First-principles data

1. HgPtBa₂N [P4/mmm, #123]: hybrid DFT (HSE06) volume 27 Å³/atom
2. LuSeO3F [P-1], -1% biaxial strain in the (001) plane: DFT (PBEsol) volume 15 Å³/atom
3. Ti₆C₅O [C2/m, #12]: GFN1-xTB (tight binding) volume 10 Å³/atom
4. Ti2NbAl9 [C2/m]: DFT (r2SCAN) volume 16 Å³/atom
5. Cs₂Te₃ [Cmc2₁, #36], -2% uniaxial strain along [100]: MACE-MPA-0 (machine-learned potential) (remark: doubtful: it relaxed to a cell whose proportions differ from the given one's by over 8%) volume 49 Å³/atom
6. Cd₂PbSeTe₂ [I4/mmm, #139]: DFT (r2SCAN) volume 28 Å³/atom
7. Cu₂AgBa [R-3m, #166]: HISS volume 25 Å³/atom
8. Nb3Mn5Co3Zn [P3m1]: DFT (r2SCAN) (remark: doubtful) volume 13 Å³/atom
9. Fe5Pt4 [I4/mmm], no spin: DFT (PBEsol) volume 12 Å³/atom
10. CsIBr [Cm, #8], Cm order with 100% unlike pairs: MACE-MPA-0 (machine-learned potential) volume 56 Å³/atom
11. Rb2UF6 [P-62m]: HISS volume 17 Å³/atom; vs observed: Rb2UF6 (Cmcm): volume 17.70 Å³/atom (diffraction)
12. Sb2Se2Te [R-3m]: r²SCAN+D3(BJ) volume 29 Å³/atom; vs observed: Sb2Se2Te (R3m): volume 28.79 Å³/atom (diffraction)
13. Sn₃Bi₂Sb₆ [R3m, #160]: DFT (PBEsol) volume 30 Å³/atom
14. SrRuAs [P4/nmm]: HSE06+D3(BJ) volume 22 Å³/atom
15. MgCN₂ [R-3m, #166], -0.5% biaxial strain in the (11-20) plane: MACE-MPA-0 (machine-learned potential) volume 11 Å³/atom
16. MoNb₂ZrSi₄ [R-3m, #166]: DFT (PBEsol) volume 17 Å³/atom